Simulation summary

selenium (Se) (C2/m, No. 12) / HSE06+D3(BJ) / calculated band gap 0.76 eV [observed: Se (P3121): band gap 1.8 eV (0 K)]
B2 ScAg (Pm-3m) / DFT (LDA) / atomic volume 18.6 A^3/atom [observed: volume 19.86 Å³/atom (diffraction)]
MoAlB₄ (P6/mmm, No. 191) / PBEsol+DMFT / largest lasting magnetic moment of any d shell in the paramagnetic regime 0.133 μB / highest instantaneous on-site magnetic moment of the d electrons 1.716 μB / quasiparticle mass enhancement 1/Z 1.086
MgSc₃Pt₂ (P4/mmm, No. 123) / MS1 / calculated band gap 0.00 eV
Sr2AgAu4Sb3 (P-4m2), on the lattice of Ba2AgAu4Sb3 / DFT-r2SCAN / density of electronic states g(E) within roughly 0.2 eV on either side of the Fermi level 0.259 states/eV per atom
ordered Si₀.₅Ge₀.₅S₂ (P2₁, No. 4) / HSE06+D3(BJ) / orientationally averaged effective hole mass (harmonic average) 1.505 mₑ / largest normal-mode wavenumber at the simulation cell's Brillouin-zone center 587.3 cm⁻¹ / excess enthalpy over a mechanical mixture of P21/c SiS₂ and P21/c GeS₂ 0.201 meV atom⁻¹
magnesium orthotitanate (Mg₂TiO₄) (Imma, No. 74) / DFT-PBEsol / lowest optical phonon frequency at Γ (imaginary shown as negative) 166.5 cm⁻¹
V₃PtN (Pm-3m, No. 221) / LAK / atomic volume 12.3 A^3/atom
WPtNi₂ (I-4m2, No. 119) / DFT-PBEsol (remark: without LO-TO splitting) / maximum zone-center phonon frequency (no LO-TO splitting) 255 cm⁻¹
CaMg2PAs (Cm) / DFT-r2SCAN / lattice parameter a 7.428 angstrom / lattice parameter b 4.290 angstrom / cell parameter along the c axis 7.033 angstrom / crystallographic density Dx 2.884 g/cm³ / mean distance to the closest neighbouring atom 2.690 angstrom / mean interatomic distance between calcium and its 6 nearest neighbouring atoms 3.046 angstrom
Mg₂AlNbO₆ (R3, No. 146) / DFT-r2SCAN / heat of formation -3.04 eV atom⁻¹
RbCrF₆ (R-3, No. 148) / DFT-r2SCAN / cell parameter along the c axis 7.441 angstrom / crystallographic density Dx 3.493 g/cm³ / mean distance to the closest neighbouring atom 1.915 angstrom / minimum distance from F to its nearest neighbors 1.769 angstrom / d_max from F to its first coordination shell 1.769 angstrom